Calculated properties

r²SCAN run on CoTiF6 in Fm-3m (remark: not the ground state) finished: average volume per atom = 14.4 Å^3/atom
r²SCAN run on W3Mo5N8 in P-3m1 finished: average volume per atom = 10.1 Å^3/atom
SevenNet-l3i5+D3(BJ) (machine-learned potential) run on 2H delafossite copper aluminum oxide finished: average volume per atom = 10.0 Å^3/atom [experiment: volume = 9.99 Å³/atom (diffraction)]
PET-OMAD-S+D3(BJ) (machine-learned potential) run on W4SSe7 in #156, biaxial ε∥ = -2%, (0001) plane finished: average volume per atom = 18.0 Å^3/atom
rev-vdW-DF2 run on Sc2AlB3N6 in #156 finished: average volume per atom = 10.6 Å^3/atom
r²SCAN run on silver arsenide in #25, biaxial ε∥ = +1%, (001) plane finished: average volume per atom = 18.0 Å^3/atom
rigid-ion Morse (force field) run on GeTi3O8 in #12 finished: average volume per atom = 10.2 Å^3/atom
PBE run on TiCuAl4 in Amm2, +0.5% biaxial strain in the (001) plane finished: average volume per atom = 15.3 Å^3/atom
PBE run on MnZn5O6 in #156 finished: average volume per atom = 12.6 Å^3/atom
MACE-MPA-0 (machine-learned potential) run on MnZnTe2 in #115, biaxial ε∥ = -1.5%, (001) plane finished: average volume per atom = 30.9 Å^3/atom
MACE-MPA-0 (machine-learned potential) run on Rb5Sr2As3 in #139 finished: average volume per atom = 39.5 Å^3/atom
PBE run on cubic tungsten trioxide, +1% strain applied along the [001] axis finished: average volume per atom = 14.1 Å^3/atom [experiment: unstrained WO3 (P21/c): volume = 13.22 Å³/atom (diffraction)]
PET-MAD-S 1.6 (machine-learned potential) run on GaAl3N4 in #156 finished: average volume per atom = 10.7 Å^3/atom
PBEsol run on CoNi2Al3 in #123 finished: average volume per atom = 11.6 Å^3/atom
rev-vdW-DF2 run on GeSi6C7 in #160, at p = 1.5 GPa finished: average volume per atom = 11.0 Å^3/atom
PET-OMat-S (machine-learned potential) run on Ru2PtNi in #156 finished: average volume per atom = 13.6 Å^3/atom